DFT (PBEsol) run on BaSb2 (Pa-3, #205) (remark: without LO-TO splitting) finished: highest Γ-point phonon frequency = 199 cm⁻¹
PBE+D3(BJ) run on 1T-hafnium(IV) selenide (P-3m1, #164), (0001) plane strained biaxially by -1.5% (remark: without LO-TO splitting) finished: highest Γ-point phonon frequency = 226 cm⁻¹
PET-OMat-S (machine-learned potential) run on Zn2HgSeTe2 (P3m1, #156), (0001) plane strained biaxially by -1.2% (remark: without LO-TO splitting) finished: highest Γ-point phonon frequency = 202 cm⁻¹
DFT (PBE) run on 4H-carborundum (P6_3mc, #186), (0001) plane strained biaxially by -1% (remark: without LO-TO splitting) finished: highest Γ-point phonon frequency = 904 cm⁻¹ [expt.: unstrained SiC (3C (zinc blende), F-43m): highest zone-centre phonon 797.5 cm⁻¹ (292 K, FTIR reflectance)]